DFT results

Within DFT-r2SCAN, Mn2FeGa in P4/mmm is found to have a G-modulus of 60.4 GPa, a modulus of elasticity of 150 GPa, a Poisson's ratio of 0.24, a ρ of 7.35 g/cm3, a bulk modulus −V(∂P/∂V) of 97.7 GPa and a universal anisotropy factor AU of 2.3.

Y3Ir2Si4 in C2/m was studied in DFT-r2SCAN, where its G-modulus equals 51.1 GPa, its modulus of elasticity equals 134 GPa, its Poisson's ratio equals 0.31, its ρ equals 7.17 g/cm3, its bulk modulus −V(∂P/∂V) equals 110 GPa and its universal anisotropy factor AU equals 0.68.

Within r2SCAN+rVV10, ZrSnSe3 in Pnma is found to have a G-modulus of 17.1 GPa, a modulus of elasticity of 42.7 GPa, a Poisson's ratio of 0.25, a ρ of 5.47 g/cm3, a bulk modulus −V(∂P/∂V) of 26.4 GPa and a universal anisotropy factor AU of 1.4.

Within DFT-r2SCAN, LaCoRhAs2 in P4/nmm is found to have a G-modulus of 75.7 GPa, a modulus of elasticity of 193 GPa, a Poisson's ratio of 0.27, a ρ of 8.64 g/cm3, a bulk modulus −V(∂P/∂V) of 143 GPa and a universal anisotropy factor AU of 0.09.

K2PtH4 in P42/mnm was studied in DFT-r2SCAN, where its G-modulus equals 8.8 GPa, its modulus of elasticity equals 22.7 GPa, its Poisson's ratio equals 0.29, its ρ equals 3.64 g/cm3, its bulk modulus −V(∂P/∂V) equals 17.8 GPa and its universal anisotropy factor AU equals 0.03.

MgZr2Zn2 in P4/mbm was studied in DFT-r2SCAN, where its G-modulus equals 51.4 GPa, its modulus of elasticity equals 131 GPa, its Poisson's ratio equals 0.27, its ρ equals 5.84 g/cm3, its bulk modulus −V(∂P/∂V) equals 96.6 GPa and its universal anisotropy factor AU equals 2.2.

Within DFT-r2SCAN, V5Al in Cmmm is found to have a G-modulus of 75.8 GPa, a modulus of elasticity of 194 GPa, a Poisson's ratio of 0.28, a ρ of 5.59 g/cm3, a bulk modulus −V(∂P/∂V) of 144 GPa and a universal anisotropy factor AU of 0.22.

Within DFT-r2SCAN, Mn2Ga2Sn in C2/m is found to have a G-modulus of 31.5 GPa, a modulus of elasticity of 81.1 GPa, a Poisson's ratio of 0.29, a ρ of 6.84 g/cm3, a bulk modulus −V(∂P/∂V) of 62.7 GPa and a universal anisotropy factor AU of 3.8.

MgNbPd6 in P4/mmm was studied in DFT-r2SCAN, where its G-modulus equals 79.9 GPa, its modulus of elasticity equals 208 GPa, its Poisson's ratio equals 0.30, its ρ equals 10.3 g/cm3, its bulk modulus −V(∂P/∂V) equals 176 GPa and its universal anisotropy factor AU equals 0.73.

Within r2SCAN+rVV10, Sr4GaP4 in P42/nmc is found to have a G-modulus of 26.8 GPa, a modulus of elasticity of 68.6 GPa, a Poisson's ratio of 0.28, a ρ of 3.72 g/cm3, a bulk modulus −V(∂P/∂V) of 51.6 GPa and a universal anisotropy factor AU of 0.35.

NiSeO4 in C2/c was studied in r2SCAN+U, where its G-modulus equals 17.9 GPa, its modulus of elasticity equals 43.4 GPa, its Poisson's ratio equals 0.21, its ρ equals 4.02 g/cm3, its bulk modulus −V(∂P/∂V) equals 23.1 GPa and its universal anisotropy factor AU equals 5.0. In experiments on NiSeO4 (NiSO4 type, Cmcm), the density is 4.808 g/cm³ (298 K, X-ray density, X-ray powder diffraction).

Within DFT-r2SCAN, HfCo6Ga6 in Immm is found to have a G-modulus of 85.5 GPa, a modulus of elasticity of 216 GPa, a Poisson's ratio of 0.27, a ρ of 9.15 g/cm3, a bulk modulus −V(∂P/∂V) of 154 GPa and a universal anisotropy factor AU of 0.25.

CaAu3Sn2 in C2/m was studied in DFT-r2SCAN, where its G-modulus equals 16.4 GPa, its modulus of elasticity equals 46.1 GPa, its Poisson's ratio equals 0.40, its ρ equals 10.9 g/cm3, its bulk modulus −V(∂P/∂V) equals 78.0 GPa and its universal anisotropy factor AU equals 1.1.

Within DFT-r2SCAN, HfB2O5 in P21/c is found to have a G-modulus of 147 GPa, a modulus of elasticity of 367 GPa, a Poisson's ratio of 0.25, a ρ of 6.85 g/cm3, a bulk modulus −V(∂P/∂V) of 237 GPa and a universal anisotropy factor AU of 0.11. In experiments on it, the bulk modulus is 223 GPa (single crystal, synchrotron single-crystal X-ray diffraction in a diamond anvil cell).

Within DFT-r2SCAN, VCoRuZn in F-43m is found to have a G-modulus of 96.3 GPa, a modulus of elasticity of 250 GPa, a Poisson's ratio of 0.30, a ρ of 9.25 g/cm3, a bulk modulus −V(∂P/∂V) of 209 GPa and a universal anisotropy factor AU of 0.27.

MgAu5Ga in P4/mmm was studied in DFT-r2SCAN, where its G-modulus equals 23.9 GPa, its modulus of elasticity equals 67.4 GPa, its Poisson's ratio equals 0.41, its ρ equals 14.3 g/cm3, its bulk modulus −V(∂P/∂V) equals 121 GPa and its universal anisotropy factor AU equals 0.49.

C12H12N4 in P21/c was studied in r2SCAN+rVV10, where its G-modulus equals 5.2 GPa, its modulus of elasticity equals 13.8 GPa, its Poisson's ratio equals 0.33, its ρ equals 1.48 g/cm3, its bulk modulus −V(∂P/∂V) equals 13.5 GPa and its universal anisotropy factor AU equals 3.1.

Within DFT-r2SCAN, Y3C4 in P4/mnc is found to have a G-modulus of 75.2 GPa, a modulus of elasticity of 187 GPa, a Poisson's ratio of 0.24, a ρ of 4.96 g/cm3, a bulk modulus −V(∂P/∂V) of 120 GPa and a universal anisotropy factor AU of 0.23.

Within DFT-r2SCAN, Y3Pd2Ga3Ge in P-62m is found to have a G-modulus of 46.1 GPa, a modulus of elasticity of 119 GPa, a Poisson's ratio of 0.29, a ρ of 7.01 g/cm3, a bulk modulus −V(∂P/∂V) of 92.5 GPa and a universal anisotropy factor AU of 0.02.

YPdGa4 in Cmcm was studied in DFT-r2SCAN, where its G-modulus equals 43.6 GPa, its modulus of elasticity equals 113 GPa, its Poisson's ratio equals 0.30, its ρ equals 7.29 g/cm3, its bulk modulus −V(∂P/∂V) equals 94.2 GPa and its universal anisotropy factor AU equals 0.35.

Within DFT-r2SCAN, YTaB4 in P6/mmm is found to have a G-modulus of 226 GPa, a modulus of elasticity of 512 GPa, a Poisson's ratio of 0.13, a ρ of 8.39 g/cm3, a bulk modulus −V(∂P/∂V) of 232 GPa and a universal anisotropy factor AU of 0.17.

Within DFT-r2SCAN, SrCaSn2O6 in Pmn21 is found to have a G-modulus of 86.6 GPa, a modulus of elasticity of 221 GPa, a Poisson's ratio of 0.27, a ρ of 5.96 g/cm3, a bulk modulus −V(∂P/∂V) of 163 GPa and a universal anisotropy factor AU of 0.02.

Within DFT-r2SCAN, Ta6Nb5Ir in Immm is found to have a G-modulus of 59.9 GPa, a modulus of elasticity of 164 GPa, a Poisson's ratio of 0.37, a ρ of 13.7 g/cm3, a bulk modulus −V(∂P/∂V) of 206 GPa and a universal anisotropy factor AU of 0.15.

Mg3Pt4Al in P4/mmm was studied in DFT-r2SCAN, where its G-modulus equals 64.0 GPa, its modulus of elasticity equals 168 GPa, its Poisson's ratio equals 0.31, its ρ equals 12 g/cm3, its bulk modulus −V(∂P/∂V) equals 148 GPa and its universal anisotropy factor AU equals 0.60.